Computed values

Ni4TiSiO8 (F-43m)
functional: GGA-PBE
total magnetic moment per atom: 0.57 μB/atom

HfZr2TiN4 (R3m), C_{N} defect (next to 3 Hf and 3 Ti), 1 in 16
functional: GGA-PBE
lattice parameter along the a axis: 3.194 Å
c-axis lattice parameter: 31.15 Å
average nearest-neighbor distance at the 6-coordinate dopant site: 2.208 Å
lattice volume change on a per-atom basis: 0.422 %

Ir2Zn11 (I-43m)
functional: GGA-PBE
remark: doubtful: it includes the strain energy of another functional's geometry
formation energy from the elements: -0.15 eV per atom

TiW2 (Fmmm)
functional: GGA-PBE
lattice parameter along the a axis: 3.175 Å
cell parameter along the b axis: 4.526 Å
c-axis lattice parameter: 13.51 Å
ρ_calc: 14.22 g/cm³
mean NN distance: 2.742 Å
separation of the closest pair of atoms: 2.731 Å

gallium nitride (GaN), (10-10) face, 5.6 Å film
functional: revPBE+D3(BJ)
electron affinity: 3.70 eV
experiment: electron affinity 4.06 eV ((10-10) face, scanning tunnelling spectroscopy in vacuum)

TaNbC2 (P-6m2), (11-20) face, 3.7 Å film
functional: r²SCAN
surface energy σ: 2.29 J/m^2

RuAl2 (P4/mmm), Ga_{Al} defect, 1 in 16
functional: GGA-PBE
N(E) within ~0.4 eV of EF: 0.369 states/eV per atom

CdHg2Te3 (Imm2), (010) surface, 20.7 Å film
functional: GGA-PBEsol
mean NN distance: 2.793 Å
film thickness measured between the outermost atomic centers: 18.84 Å
separation of the closest pair of atoms: 2.762 Å

PtNiGe2 (Pmn21), (100) surface, 5.4 Å film
functional: rev-vdW-DF2
N(E) within ~0.4 eV of EF: 0.525 states/eV per atom

InGa5Al2As8 (Pm)
functional: GGA-PBEsol
electron effective mass m*: 0.04 m_0

In2PSb (P3m1)
functional: PET-OMat-S (machine-learned potential)
bulk elastic modulus: 44 GPa

GeSiO4 (C2), (001) surface, 6.3 Å film
functional: GGA-PBEsol
surface energy σ: 1.35 J/m^2

silver perrhenate (AgReO4) (I41/a), (001) face, 14.5 Å film
functional: GGA-PBE
mean NN distance: 1.876 Å
film thickness measured between the outermost atomic centers: 13.69 Å
separation of the closest pair of atoms: 1.731 Å

In2MnFeO6 (P-6m2), O_{i}^× defect, 30-atom cell
functional: GGA-PBE
remark: not the ground state; doubtful
N(E) within ~0.4 eV of EF: 0.296 states/eV per atom
spin polarization near EF: -29.32 %

Ti6CN5 (C2/m), (100) face, 13.6 Å film
functional: GGA-PBE
mean NN distance: 2.075 Å
film thickness measured between the outermost atomic centers: 11.97 Å
separation of the closest pair of atoms: 1.994 Å

MgCdHg3ZnTe6 (P1)
functional: SevenNet-l3i5 (machine-learned potential)
Hill-averaged shear modulus GH: 12.30 GPa
aggregate Young's modulus Y (VRH): 33.08 GPa
highest Γ-point phonon frequency of the simulation cell: 230.2 cm⁻¹
energy relative to the composition-weighted average of Cd2Hg3ZnTe6 and Mg2Hg3ZnTe6 in their Cm forms: -0.496 meV per atom
Hill-averaged Poisson ratio: 0.345
speed of sound (longitudinal, polycrystalline): 2.905 km/s